Calculated properties

CsKPtC2 (space group P2/m) (1 + 1 superlattice) was studied in r2SCAN, where its volume equals 26.9 Å³/atom.
fct CoPt ((1,1) superlattice) was studied in PBE, where its net magnetic moment equals 1.14 μB/atom. In experiments on CoPt (P4/mmm), the net moment is 1.2 μB/atom.
Within HSE06@PBE, a two-dimensional (2D) nanosheet of ordered In0.5Ga0.5S is found to have a calculated band gap of 2.84 eV.
Within AM05, GaSb (gallium antimonide) (remark: doubtful) is found to have a shear modulus (Hill average) of 30.37 GPa, a Young's modulus (Hill average) of 75.71 GPa, an elastic constant C11 of 78.62 GPa, an elastic constant C12 of 35.37 GPa, an elastic constant C44 of 38.12 GPa and a Poisson's ratio (Hill average) of 0.246. Measurements on it find a shear modulus of 35.4 GPa (zincblende, isotropic polycrystal average), a Young's modulus of 76 GPa (sphalerite), a C11 of 88.39 GPa (single crystal, 298 K), a C12 of 40.4 GPa (single crystal, 298 K, adiabatic), a C44 of 43.24 GPa (single crystal, 293 K, ultrasonic) and a Poisson's ratio of 0.248 (isotropic average of measured elastic constants).